DFT results

When BaNbS3 (space group Pm-3m, #221) (+1.5% (001) biaxial strain, out-of-plane dimension fixed) is calculated with HSE06, the calculated bandgap is 0.0 eV. We ran PET-OMat-S+D3(BJ) (machine-learned potential) on In2GaAlN4 (space group Amm2, #38) (uniaxially strained by -0.5% along [100]) and found that its average volume per atom is 13 A^3/atom. We ran GAM on CdSnAs2 (space group Ama2) and found that its reflectance at 589 nm is 35.34 %, its refractive index at 589 nm is 3.319, its imaginary part of the refractive index at 589 nm is 1.370, its refractive index at 193 nm is 0.917 and its imaginary part of the refractive index at 193 nm is 2.074. Experiment gives CdSnAs2 (I-42d) a refractive index of 3.7 (experimental value quoted from a compilation). When Ti2V2Si4As3P (space group I4mm, #107) is calculated with r²SCAN+SOC, the heat of formation is -0.6 eV/atom. We ran rev-vdW-DF2 on CrMn2Cl6 (space group C2/m) and found that its heat of formation is -1.1 eV/atom. When Cd2Hg2S3Se (space group Pm, #6) (ε_biax = -2.25% in the (010) plane) is calculated with HSE06, the average volume per atom is 26 A^3/atom. When CdRuNi2C (space group P4/mmm, #123) (uniaxial ε_[100] = +4.5%, ε_⊥ = 0) is calculated with MACE-MPA-0 (machine-learned potential), the strain energy per atom is 15.82 meV atom⁻¹ and the uniaxial tensile stress (negative in compression) is 8.574 GPa. We ran PBEsol on ilmenite-type calcium metastannate (ε_biax = -3% in the (0001) plane) and found that its CBM effective mass is 0.38 m_0. We ran r²SCAN on Ba2PbTe3 (space group P-3m1, #164) and found that its B_0 is 34 GPa. We ran HSE06+D3(BJ) on Zr3Se5Te (space group R3, #146) (ε_biax = -3% in the (0001) plane) (remark: doubtful) and found that its calculated bandgap is 0.3 eV. We ran SevenNet-l3i5 (machine-learned potential) on MoCr3Al2C2 (space group P3m1, #156) and found that its heat of formation is -0.2 eV/atom. When HfSi2O6 (space group C222, #21) (under 10 GPa) is calculated with MACE-MPA-0 (machine-learned potential), the average volume per atom is 16 A^3/atom. We ran r²SCAN on Sn5TeSe4 (space group C2/m, #12) (under 3 GPa) and found that its average volume per atom is 27 A^3/atom. When Sr2SnI6 (space group R-3m) (at 3 GPa) is calculated with LDA, the average volume per atom is 36 A^3/atom. When ZrMoSi2C4 (space group P3m1, #156) (P3m1 configuration, 30% heteroatomic pairs) is calculated with r²SCAN+D3(BJ)-ATM, the energy per atom referenced to the P3m1-ordered phase with 40% unlike pairs is -47.26 meV atom⁻¹. When Y5Se7 (space group C2/m, #12) is calculated with r²SCAN, the heat of formation is -2.2 eV/atom. We ran HSE06 on LiLaTi2O6 (space group R3, #146) and found that its mass density is 4.961 g/cm3, its average nearest-neighbor distance is 1.948 Å, its unit cell dimension a is 5.389 Å, its cell length c is 13.48 Å and its average of the 6 shortest interatomic distances from the La site is 2.497 Å. We ran PBEsol on MgCoSn2 (space group Cmcm, #63) and found that its electronic DOS in a window of about ±0.2 eV centered on the Fermi energy is 0.397 states/eV per atom. When Ag3Au3O4 (space group R-3m, #166) (uniaxially strained by +3.6% along [0001]) is calculated with r²SCAN, the unit cell dimension a is 6.506 Å, the cell length c is 13.80 Å, the mass density is 9.634 g/cm3, the average nearest-neighbor distance is 2.022 Å, the shortest Ag nearest-neighbour distance is 2.025 Å and the longest Ag bond length in the first coordination shell is 2.025 Å. We ran HSE06 on KMgBiI6 (space group P312) (+1% biaxial strain in the (0001) plane) (remark: doubtful) and found that its CBM effective mass is 1.06 m_0. When PbGe3SSe3 (space group Cm, #8) (uniaxially strained by -1.5% along [010]) is calculated with r²SCAN, the calculated direct band gap is 0.730 eV. We ran PBEsol on TiPtGe2 (space group Pmc2_1, #26) (uniaxially strained by -3% along [010]) and found that its longest Ge bond length in the first coordination shell is 2.922 Å and its average lateral strain is 1.504 %. When La3CuPbS7 (space group P6_3, #173) is calculated with HSE06, the mass density is 5.287 g/cm3, the average nearest-neighbor distance is 2.494 Å, the unit cell dimension a is 10.28 Å, the cell length c is 6.260 Å and the average of the 4 shortest interatomic distances from the Pb site is 2.477 Å. We ran TASK on Cu4Hf2Se5S (space group Pm, #6) and found that its m_h* (harmonic average over directions) is 0.436 m_0 and its median of the energy distribution of optical transitions is 4.497 eV. We ran PBEsol on hexagonal cesium trichlorovanadate(II) (space group P6_3/mmc, #194) (remark: doubtful) and found that its heat of formation is -1.6 eV/atom. When Ta2SnO6 (space group C2/m) (-1.6% biaxial strain in the (001) plane) is calculated with r²SCAN+rVV10, the calculated direct band gap is 2.917 eV. We ran r²SCAN on Ga4Al2AsSb5 (space group C2) (remark: doubtful) and found that its CBM effective mass is 0.06 m_0. When Ag3AuCd2Ge2S4Se4 (space group C2, #5) is calculated with PBEsol+D3(BJ), the calculated bandgap is 0.5 eV. We ran LDA on In3GaN3Sb (space group P3m1, #156) (remark: doubtful: it includes the strain energy of another functional's geometry) and found that its heat of formation is -0.1 eV/atom. We ran r²SCAN on In5Al3N4Sb4 (space group R3m, #160) and found that its heat of formation is -0.1 eV/atom. When Cd3ZnTe2Se2 (space group Cm, #8) (P1 configuration, 50% heteroatomic pairs) is calculated with r²SCAN, the m_h* (harmonic average over directions) is 0.239 m_0. When FeTi2Si2 (space group P4/mbm, #127) is calculated with SevenNet-0 (machine-learned potential) (remark: without LO-TO splitting), the highest phonon wavenumber at q = 0 (without LO–TO splitting) is 452 cm^-1.